First-principles data

1. Sb₄Te₃ (R3̄m), Nb_Sb (6-fold site), substitution level 1/28: PBEsol largest spin moment on one atom 1.196 μB
2. beta-lithium hexafluorovanadate(III): WC largest spin moment on one atom 1.478 μB
3. AlMn₂Si (I4/mmm), (100) surface plane, t_film = 3.7 Å: r2SCAN largest spin moment on one atom 3.638 μB
4. AgK₂Se₄V (Fddd), (100) surface plane, t_film = 7.3 Å: r2SCAN largest spin moment on one atom 2.111 μB
5. Ba₂MnS₃ (Pnma): WC (remark: not the ground state) largest spin moment on one atom 4.444 μB; vs experiment: ordered moment = 3.38 μB (orthorhombic Pnma, single crystal, for Mn, 4 K, single-crystal neutron diffraction)
6. dicopper trioxide (Cmmm): HSEsol largest spin moment on one atom 1.002 μB
7. Ge4SSe3, B substituting for Ge (site 3 of 4) in a sheet, 1 in 16: HISS largest spin moment on one atom 0.178 μB
8. K3Ni2F7 (I4/mmm): PBEsol (remark: not the ground state) largest spin moment on one atom 1.697 μB
9. CmCl3 (P63/m), (10-10) surface, 6.4 Å film: HSE12 largest spin moment on one atom 6.767 μB
10. HoB12 (Fm-3m), (001) surface, 3.7 Å film: PBEsol largest spin moment on one atom 3.624 μB
11. CuAgMnSiS4 (I-4): LDA+U+SOC largest spin moment on one atom 4.498 μB, largest orbital moment on one atom, in size 0.004 μB
12. Fe₂V₃ (P4/mmm), (110) surface plane, t_film = 8.1 Å: PBEsol (remark: doubtful) largest spin moment on one atom 0.380 μB
13. AlFe₂Mn (I4/mmm): EV93 largest spin moment on one atom 2.274 μB
14. scheelite-type uranium orthosilicate: HSE06 largest spin moment on one atom 1.704 μB
15. BaV2P4O14 (P-1): LDA largest spin moment on one atom 1.806 μB
16. Ba₂BiCa₂OP (I4mm), neutral Caᵢ, 35-atom simulation cell: AM05 largest spin moment on one atom 0.000 μB
17. FeNiTe, Mn_Fe in a sheet, substitution level 1/8: HSE06 largest spin moment on one atom 4.185 μB
18. Cs₄O₄Rh (C2/m), (010) surface plane, t_film = 9.9 Å: r2SCAN+D3(BJ)-ATM largest spin moment on one atom 1.449 μB
19. CdMn2Br6 (P-31m), sheet, 2 layers: HSE06 largest spin moment on one atom 4.566 μB
20. Ra2ZrSnO6 (Fm-3m), Rb substituting for Ra, 1 in 8: LDA largest spin moment on one atom 0.038 μB
21. chromium dinitride (P6̄m2), (112̄0) surface plane, t_film = 8.0 Å: r2SCAN (remark: doubtful) largest spin moment on one atom 2.458 μB
22. Ba2MnTe3 (Pnma): vdW-DF2 (remark: not the ground state) largest spin moment on one atom 4.106 μB
23. cubic inverse perovskite Ca₃GeO, W_Ca, substitution level 1/24: LDA (remark: doubtful) largest spin moment on one atom 1.227 μB
24. F₆Li₂MgMn (R3): SCAN+rVV10 largest spin moment on one atom 4.608 μB